Computed values

formula & space group & theory & result & measured \\
\hline
(201) C₂Nb₂V surface & C2/m, #12 & r²SCAN & vacuum work function 3.4 eV & - \\
Ag₂Pt₃ & R-3m, #166 & r2SCAN+rVV10 & E_form 0.0 eV atom⁻¹ & - \\
Ga₂S₃ & R-3c, #167 & r²SCAN & average volume per atom 18 Å³/atom & Ga2S3 (Cc): volume 21.34 Å³/atom (294 K, diffraction) \\
AsCu₅ & Cmmm, #65 & r²SCAN & G 46 GPa; E 124 GPa & - \\